Computed values

- MgZnSn2O6 (R3), -2.4% biaxial strain in the (0001) plane: PBE+D3(BJ) calculated Eg (direct) 1.999 eV
- YGaO3 (R-3c): DFT-PBE calculated Eg (direct) 3.710 eV
- tritin tetranitride (Sn3N4) (I-43d): WC calculated Eg (direct) 0.291 eV [expt.: Sn3N4 (γ, spinel, Fd-3m): band gap 1.55 eV]
- boron nitride (BN) (P63/mmc), +2.4% (0001) biaxial strain: GW (G₀W₀@PBEsol) calculated Eg (direct) 5.014 eV [expt.: BN (hexagonal layered, P63/mmc): smallest direct gap 6.36 eV (film, 300 K, photocurrent excitation spectroscopy)]
- α-aluminum orthoarsenate: HSE06@PBE calculated Eg (direct) 5.738 eV
- Pb2Sn4SSe5 (Cm): PW91 calculated Eg (direct) 0.213 eV
- Ba2BiSbO6 (R-3), +1.6% (10-10) biaxial strain: HSE06@PBE calculated Eg (direct) 4.016 eV
- GaBPSb (P3m1), -1.6% (10-10) biaxial strain: HSE06@PBE calculated Eg (direct) 1.441 eV
- CsLi3O2 (P-3m1): DFT-HSE06 calculated Eg (direct) 3.379 eV
- CdZnSe2 (P3m1): DFT-PBE calculated Eg (direct) 0.627 eV [expt.: CdZnSe2 (alloy, F-43m): band gap 2.1 eV (experimental value quoted from Adachi's 2009 compilation)]
- sodium antimony hexafluoride (NaSbF6) (Fm-3m), +1.6% [110] uniaxial strain, lateral dimensions fixed: DFT-r2SCAN calculated Eg (direct) 5.808 eV
- GaAlBN3 (P3m1), pressure: 12 GPa: LAK calculated Eg (direct) 4.484 eV
- quartz-type germanium(IV) oxide, +1.2% (0001) biaxial strain: HSE06@PBE calculated Eg (direct) 5.114 eV [expt.: unstrained GeO2 (hexagonal, quartz type, P3121): band gap 6.6 eV]
- BaSrTi2O6 (Amm2), +1.2% shear strain between [010] and [001]: DFT-r2SCAN calculated Eg (direct) 2.815 eV [expt.: BaSrTi2O6 (alloy, Pm-3m): smallest direct gap 3.96 eV (film, optical transmittance)]
- barium dioxide (BaO2) (Pnma), pressure: 3 GPa: LAK calculated Eg (direct) 4.267 eV
- sphalerite (zinc monosulfide): GW (G₀W₀@PBE) calculated Eg (direct) 3.287 eV [expt.: band gap 3.6 eV (sphalerite)]